Computed values

* cubic OsTeS [P2₁3]: HSE06 calculated band gap 0.87 eV
* hexagonal Ba₃SnO [P6₃/m]: HSE06 calculated band gap 0.73 eV
* calcite-type scandium borate: HSE06 calculated band gap 6.34 eV
* rhombohedral CsSiI₃ [R3m]: HSE06 calculated band gap 0.67 eV
* orthorhombic barium zincate [Pnma]: r2SCAN calculated band gap 2.73 eV
* Bi2ThO4Te [P4/mmm]: HSE06 calculated band gap 0.22 eV
* tetragonal barium peroxide [I4/mmm]: G0W0 with spin-orbit coupling calculated band gap 4.70 eV
* CsCo4P3 [P4/mmm]: PBEsol calculated band gap 0.00 eV
* rhombohedral Rb₄BaBi₂ [R3m]: HSE06 calculated band gap 0.65 eV
* orthorhombic antimony trifluoride [Pmmn]: HSE06+D3 calculated band gap 5.98 eV; vs lab value: SbF3 (Ama2): optical gap = 4.3 eV (UV-vis-NIR absorption edge)
* orthorhombic Cs₂GeI₃Cl [Cmc2₁]: HSE06 calculated band gap 2.33 eV
* tetragonal lead(II) oxide [P4/nmm]: HSE06 calculated band gap 2.59 eV; vs lab value: band gap = 1.9 eV (litharge (α, tetragonal))